First-principles data

DFT-PBE run on ordered Sc0.5In0.5N [Amm2, No. 38] finished: V/N = 12.3 A^3/atom
MACE-MPA-0 (machine-learned potential) run on ordered Si1.5Ge1.5N4 [Pm, No. 6], (001) biaxial strain, ε = -1.5% finished: V/N = 11.4 A^3/atom
PET-MAD-S 1.6 (machine-learned potential) run on ordered Hf0.25Ti0.25Zr0.5S2 [C222, No. 21] finished: V/N = 22.9 A^3/atom
SevenNet-l3i5 (machine-learned potential) run on Cu2InGaO4 [P-3m1] finished: V/N = 12.7 A^3/atom
revTPSS run on GaAlAs2 [Pmn21] finished: V/N = 22.9 A^3/atom
PET-OMat-S (machine-learned potential) run on CsCl-type LiAg [Pm-3m] finished: V/N = 16.1 A^3/atom [experimental value: volume = 15.90 Å³/atom (diffraction)]
PET-OMat-S (machine-learned potential) run on Al2NP [P3m1, No. 156], (0001) biaxial strain, ε = -2.4% finished: V/N = 14.7 A^3/atom
PBE+D3(BJ) run on Hf2S2SeTe [P3m1], +2.4% biaxial strain in the (0001) plane finished: V/N = 24.6 A^3/atom
PET-OMAD-S (machine-learned potential) run on NiAl3 [R-3m, No. 166] finished: V/N = 14.2 A^3/atom
DFT-r2SCAN run on Na2SrSnS4 [I-42m, No. 121] finished: V/N = 25.4 A^3/atom [experimental value: Na2SrSnS4 (R3c): volume = 24.32 Å³/atom (296 K, diffraction)]
DFT-r2SCAN run on diamond-cubic Ge [Fd-3m, No. 227] finished: V/N = 22.9 A^3/atom [experimental value: volume = 22.63 Å³/atom (diffraction)]
DFT-PBE run on Hg3NF3 [Pm-3m, No. 221] finished: V/N = 16.5 A^3/atom